First-principles data

SnSi2 [I41/amd] was studied in PET-MAD-S 1.6 (machine-learned potential), where its lattice thermal conductivity (κxx + κyy + κzz)/3 at 300 K equals 43.84 W/mK, its lattice thermal conductivity perpendicular to the c axis at 300 K equals 49.95 W/mK, its κph ∥ c at 300 K equals 31.64 W/mK and its average lattice thermal conductivity of the isotopically pure crystal at 300 K equals 50.18 W/mK.
monoclinic Pb5STe4 [C2/m, no. 12] was studied in optPBE-vdW (remark: doubtful), where its directional harmonic mean hole mass ⟨1/mh*⟩⁻¹ equals 0.149 m0.
two-layer pseudowollastonite (CaSiO3) [C2/c, no. 15] (uniaxial strain ε = +2.4% along [001]) was studied in rigid-ion Morse (force field), where its mean atomic volume equals 13.5 Å³/atom. Measurements on unstrained CaSiO3 (C2/c) find a volume of 13.27 Å³/atom (diffraction).
Within DFT (PBEsol), orthorhombic AuRb3Cl2 [Immm, no. 71] (remark: without LO-TO splitting) is found to have a maximum zone-center phonon frequency (no LO-TO splitting) of 123 1/cm.
Ga2Te5 [I4/m] was studied in r2SCAN meta-GGA, where its formation enthalpy equals -0.30 eV/atom.
Within rVV10, Ga7AlS8 [P3m1] (+0.5% uniaxial strain along [11-20]) is found to have a lowest optical phonon frequency at Γ (imaginary shown as negative) of 15.30 1/cm.
Within DFT-LDA, trigonal PtLaAsO6 [P312, no. 149] is found to have an elastic constant C13 of 119.1 GPa, an elastic constant C33 of 202.4 GPa, an elastic constant C44 of 66.56 GPa, a ν (Hill average) of 0.347, an isotropic aggregate VP of 5.798 km/s and a transverse elastic wave velocity in the polycrystal of 2.803 km/s.
Within r2SCAN meta-GGA, trigonal GePb2 [P3m1, no. 156] is found to have a formation enthalpy of 0.25 eV/atom.